Computed values

* Zn5SSe3Te (space group Imm2), -1.6% biaxial strain in the (001) plane: DFT-PBE longest distance from Se to its first shell of neighbours 2.478 Å, strain normal to the (001) plane 1.797 %
* Ga₂InAsSb₂ (space group P3m1): DFT-PBE computed band gap 0.0 eV
* ordered Mg₀.₂₅Zn₀.₇₅O (space group P3m1), +1.6% [11̄00] uniaxial strain, lateral dimensions fixed: DFT (LDA) mean electron effective mass 0.21 electron masses
* SrSnO₃ (space group Imma), P = 2.5 GPa: DFT-PBEsol volume 13 Å³ per atom [expt.: SrSnO3 (Pnma) at ambient pressure: volume = 13.07 Å³/atom (diffraction)]
* Ta2SnTiO8 (space group I-42m): DFT-PBE lowest optical phonon at the zone centre (negative if imaginary) -177.0 cm⁻¹
* Au₃Cu₃Sn₂ (space group Amm2), +4.5% [100] uniaxial strain, lateral dimensions fixed: DFT (LDA) density of states within about 0.2 eV of the Fermi level 0.281 states/eV per atom
* HfO₂ (space group P4₂/nmc), P = 20 GPa: DFT-PBEsol lowest optical phonon at the zone centre (negative if imaginary) 124.7 cm⁻¹, mean electronic relative permittivity 5.108 [expt.: HfO2 (phase not stated) at ambient pressure: electronic permittivity = 4 (from refractive index squared)]
* orthorhombic NiGe (space group Pnma), (010) plane strained biaxially by -3%, remaining dimensions unchanged: DFT-r2SCAN computed band gap 0.0 eV
* zinc-blende AlAs (space group F-43m), +0.75% uniaxial strain along [111]: MACE-MPA-0 (machine-learned potential) energy relative to the unstrained cell 0.501 meV/atom, uniaxial stress, positive in tension 0.918 GPa
* ordered TaSi₀.₅Ge₀.₅ (space group Pmm2), +1% uniaxial deformation along [010]: DFT-PBEsol lattice constant a 3.159 Å, lattice constant b 4.088 Å, lattice constant c 4.985 Å, density 11.93 g/cm³, mean distance to the nearest neighbour 2.679 Å, shortest distance from Ta to its first shell of neighbours 2.669 Å
* LaLuTa₂O₈ (space group P2): HSE06@PBE computed band gap 6.0 eV
* NbW₂Mo₃ (space group C2/m), -0.8% (010) biaxial strain: DFT-r2SCAN volume 16 Å³ per atom